formula  symmetry  expt.  theory  volume [Å³ per atom]
ScHf2Co3  #123  -  r²SCAN  15.8
Na2NiMn2O6  #12  -  r²SCAN+U  10.8
La2Mg4IrPd  #38  -  r²SCAN  23.3
Y7C2Bi3  #65  -  r²SCAN+rVV10  24.6
Ba2NiCuIn6  #166  -  r²SCAN  26.9
BeCr2Se4  #227  -  r²SCAN  19.1
B-type terbium pyrosilicate  -  volume 12.14 Å³/atom (diffraction)  r²SCAN  12.0
YAu4Ga  P2/m  -  r²SCAN  19.5
Y3RhGa5  P-62m  -  r²SCAN  19.6
ZrTiGa  #194  -  r²SCAN  17.9
Li4CaCu3F12  #204  -  r²SCAN+U  9.8
In5Ga7  #1  -  r²SCAN  22.1
KAg3Cl6  #65  -  r²SCAN+rVV10  25.1
Sc2Co3Ru  #194  -  r²SCAN  14.3
Pd6AuZn2  #136  -  r²SCAN  14.9
Ca2GaSi3  #44  -  r²SCAN  20.7
La2YGaN  P4/mmm  -  r²SCAN  24.6
ScCu8Ga3  P3m1  -  r²SCAN  13.3
TiCrPd6  #123  -  r²SCAN  14.8
LiPb2Br4Cl  #12  -  r²SCAN+rVV10  26.6
Ce3EuO4Br4  #99  -  r²SCAN+rVV10  20.4
C22H4F8O2  #2  volume 11.08 Å³/atom (296 K, diffraction)  r²SCAN+rVV10  10.3
Zr6Al2P  #189  -  r²SCAN  20.5
Ce3Y2ThS6  #12  -  r²SCAN  23.1
Na3BiO(OH)4·2H2O  #2  volume 10.13 Å³/atom (diffraction)  r²SCAN+rVV10  9.5
Y8Ge3TeSe4  R-3m  -  r²SCAN+rVV10  25.2
YZn6Ga2  #123  -  r²SCAN  16.3
FeNi5Pt6  #71  -  r²SCAN  13.2
Rb4AuCl3  #65  -  r²SCAN+rVV10  36.3
Li4Si2H  #65  -  r²SCAN  13.0
PbInI2Cl  #63  -  r²SCAN+rVV10  36.8
LaScNi17  #160  -  r²SCAN  12.3